LiCa₂₄Mg₇O₃₂ (Fmmm, no. 69) was studied in r2SCAN0, where its volume equals 12.6 Å³/atom.
Within r2SCAN, CaRh₆GeAs₃ (P6̄m2, no. 187) is found to have a volume of 15.5 Å³/atom.
B2 ScAu was studied in r2SCAN, where its volume equals 19.4 Å³/atom. As measured, ScAu (Pm-3m) has a volume of 19.14 Å³/atom (diffraction).
Within r2SCAN, Ti₃MoRh (Cmcm, no. 63) is found to have a density of 7.34 g/cm³, an energy above competing phases of 6 meV/atom, a cohesive energy of 5.47 eV/atom and a states at Fermi level of 0.72 per eV per atom.
The (100) facet of Ti₂N (dititanium nitride) (Fd3̄m, no. 227) was studied in r2SCAN, where its surface energy equals 1.74 J/m2.
Within r2SCAN, LaNi4Zn8 (I4/mmm) is found to have a formation energy of -0.27 eV/atom.
ScAl2 (Cmmm) was studied in r2SCAN, where its root-mean-square Fermi velocity equals 5.08 10⁵ m/s, its plasma frequency along a equals 3.35 eV, its plasma frequency along b equals 4.93 eV and its plasma frequency along c equals 4.06 eV.
Within r2SCAN, Cs3(O2)2 (Fdd2) (remark: the magnetic order is undecided) is found to have a net magnetic moment of 0.14 μB/atom.
Within RPBE, the (101̄0) facet of Zr₅CuBi₃ (P6₃/mcm, no. 193) is found to have an adsorption energy of CO by RPBE of -2.123 eV.
Within r2SCAN, interstitial S in CoGa2Al6 (P-62m) is found to have a binding energy of one added S atom of 0.34 eV, a volume that one added S atom takes up of 26.1 Å³ and a change of the cell's net moment with one S atom added of 0.00 μB.
Within r2SCAN, Ca₃CoScO₆ (R3̄c, no. 167) is found to have a shear modulus of 86 GPa and a Young's modulus of 215 GPa.
Within r2SCAN+rVV10, the (100) surface of KCd2Sb2 (P4/nmm) is found to have a surface energy of 0.46 J/m2.
Within the study of adsorption in BEEF-vdW (on RPBE's structures), the (301) facet of Pt₈Ge (I4/mmm, no. 139) is found to have a spread of the adsorption energy of CO over BEEF-vdW's ensemble of 0.15 eV.
Y on Hf's site in monoclinic HfO2 (P21/c) was studied in the study of a defect (r2SCAN, along one configuration coordinate), where its width of the defect's emission band at half its height, at 300 K equals 0.63 eV and its defect's Huang-Rhys factor equals 21.7.
Within r2SCAN+rVV10, Ni₂P (dinickel phosphide) (P6̄2m, no. 189) is found to have a volume of 10.8 Å³/atom. In the lab, it shows a volume of 11.17 Å³/atom (diffraction).
Within r2SCAN+D4, the (101̄7) facet of GeSb₂Se₄ (R3m, no. 160) (remark: may be polar) is found to have a surface energy of 0.37 J/m2.
Within r2SCAN, NdCu2Zn9 (I41/amd) is found to have a volume of 15.0 Å³/atom.
Within r2SCAN, YBiO₃ (R3c, no. 161) is found to have a volume of 15.9 Å³/atom.
Within r2SCAN+rVV10, tetragonal pentatungsten trisilicide is found to have a shear modulus of 140 GPa and a Young's modulus of 362 GPa.
MgIn₂S₄ (magnesium indium sulfide) (C2/m, no. 12) was studied in r2SCAN+rVV10, where its volume equals 21.2 Å³/atom. In the lab, MgIn2S4 (Fd-3m) shows a volume of 21.80 Å³/atom (diffraction).
Within r2SCAN, ScGeO (P4/nmm, no. 129) is found to have a formation energy of -2.22 eV/atom.
Nb5W2 (I4/mmm) was studied in r2SCAN, where its mean energy of a set of vacancies equals 3.19 eV.
V₃AlC₂ (P6₃/mmc, no. 194) was studied in r2SCAN, where its elongation of the equilibrium shape equals 1.17, its flatness of the equilibrium shape equals 1, its share of the equilibrium shape on its main form of face equals 41 %, its mean surface energy of the equilibrium shape equals 2.387 J/m², its formation energy of a 5 nm particle equals -0.399 eV per atom and its sphericity of the equilibrium shape equals 0.92.
Within HSE06, orthorhombic ZnGeN2 (Pna21) is found to have a calculated least direct gap of 3.30 eV and a calculated band gap with spin-orbit coupling of 3.30 eV. In the lab, ZnGeN2 (Pna21) shows a band gap of 3.2 eV and a band gap of 3.4 eV (direct).